Simulation summary

Calculations on the barium tungsten oxide BaWO3 in #221 with r2SCAN yield a lattice parameter along the a axis of 4.042 Å, a density ρ of 9.284 g/cm3, an average nearest-neighbor distance ⟨d_NN⟩ of 2.188 Å and an average distance from Ba to its 12 nearest neighbors of 2.858 Å.
With r2SCAN, we obtain for the rubidium iridium sulfide RbIrS2 in #160 a m_e* of 0.44 m₀.
Calculations on HfGe3O8 in Pm with LDA yield a calculated electronic band gap of 2.90 eV.
With PBEsol, we obtain for the rubidium scandium oxide RbScO2 in #122 a calculated minimum direct energy gap of 3.575 eV.
With HSE06, we obtain for Hf3S4Se2 in Cm (remark: doubtful) a m_e* of 0.57 m₀.
With DD-r²SCANH, we obtain for AlAgSiTe4 in #82 a calculated electronic band gap of 2.08 eV.
Calculations on the iridium boride IrB in #63 with HSE06 yield a density of electronic states g(E) within roughly 0.2 eV on either side of the Fermi level of 0.070 states/eV per atom and an energy relative to the P4/nmm phase of -48.37 meV per atom.
With r2SCAN, we obtain for the calcium manganese nitride Ca2MnN2 in #12 a magnetization M of 0.00 μB per atom.
Calculations on ordered Cd0.5Zn0.5S0.5Se0.5 in #160 (uniaxial strain ε = -3% along [0001]) with r²SCAN+rVV10 yield a calculated electronic band gap of 1.17 eV. In the lab, Cd0.5Zn0.5S0.5Se0.5 (wurtzite, P63mc) shows a band gap of 2.45 eV (film, 300 K, optical transmission).
With HSE06+D3(BJ), we obtain for Ta3TeS in #63 (remark: doubtful: the reference from which the result counts may be unsound) an alloy formation enthalpy from the I4/mmm parent compounds Ta3Te2 and Ta3S2 of 31.88 meV per atom.
Calculations on the iridium telluride Ir2Te in #194 with MACE-MPA-0 (machine-learned potential) (remark: doubtful: it relaxed to a cell whose proportions differ from the given one's by over 8%; without LO-TO splitting) yield a highest Γ-point phonon frequency of 131 1/cm.
Calculations on ordered Cd0.2Zn0.8S0.2Te0.8 in #82 with PBEsol yield an atomic volume of 27.0 Å^3/atom.
Calculations on Cs2AsOF5 in #107 with HLE17 yield a calculated minimum direct energy gap of 3.848 eV.
With PBEsol, we obtain for Cd2MgSbClI2 in #6 (remark: without LO-TO splitting) a highest Γ-point phonon frequency of 277 1/cm.
With r2SCAN, we obtain for intermetallic Rh5PtAu2Zn4 in #139 a density ρ of 13.27 g/cm3, an average nearest-neighbor distance ⟨d_NN⟩ of 2.603 Å, a lattice parameter along the a axis of 4.203 Å, a c-axis lattice parameter of 19.35 Å, an average distance from Pt to its 12 nearest neighbors of 2.728 Å and an average distance from Rh to its 12 nearest neighbors of 2.765 Å.
With r2SCAN, we obtain for B3 ZnO (uniaxial strain ε = +1.5% along [001]) an elastic strain energy of 0.427 meV per atom and a σ (uniaxial, tension positive) of 0.824 GPa.
Calculations on CuBOSe in Cc with PBEsol yield a density ρ of 5.536 g/cm3, an average nearest-neighbor distance ⟨d_NN⟩ of 1.824 Å, a lattice parameter along the a axis of 6.719 Å, a length of lattice vector b of 8.482 Å, a c-axis lattice parameter of 4.310 Å and an angle between the a and c axes of the conventional cell of 124.2 deg.
With LDA, we obtain for ordered RuOI0.5Br1.5 in #1 a density of electronic states g(E) within roughly 0.2 eV on either side of the Fermi level of 0.346 states/eV per atom.
With HSE06, we obtain for the rubidium gold chloride Rb2AuCl in #63 (uniaxial [010] strain of +2.4%, laterally clamped) a calculated electronic band gap of 0.72 eV.
With r2SCAN, we obtain for W2SiGe3 in C2 (on the lattice of Ti2SiGe3) an average nearest-neighbor distance ⟨d_NN⟩ of 2.592 Å and an avg. NN distance at the W site (10 neighbors) of 2.758 Å.
Calculations on the calcium hafnium oxide CaHfO3 in #63 with r2SCAN yield a calculated minimum direct energy gap of 3.803 eV.
With vdW-DF-cx, we obtain for HfZrSnC in P-3m1 a formation enthalpy of -0.90 eV/atom.
Calculations on the titanium zirconium sulfide TiZr2S6 in #12 with rVV10 yield a m_h* (harmonic average over directions) of 0.647 m₀, a G_VRH of 24.80 GPa, a Young's modulus (Voigt–Reuss–Hill average) of 61.67 GPa, a maximum zone-centre vibrational frequency of the computational cell of 331.4 1/cm and a ν (Hill average) of 0.243.
With PBEsol, we obtain for PdIn2 in I4/mcm (remark: without LO-TO splitting) a highest Γ-point phonon frequency of 208 1/cm.